Calculated properties

## cobalt metal in #227
DFT-LDA results
mean atomic volume: 10 Å3/atom
experimental value: Co (Fm-3m): volume = 11.13 Å³/atom (diffraction)

## FePt2Ni9 in #123
DFT (PBE) results
density of states N(E) averaged over approximately EF ± 0.4 eV: 1.276 states/eV per atom
spin polarisation of the electronic states near the Fermi level: -54.82 %
max. atomic spin moment ms: 2.907 μB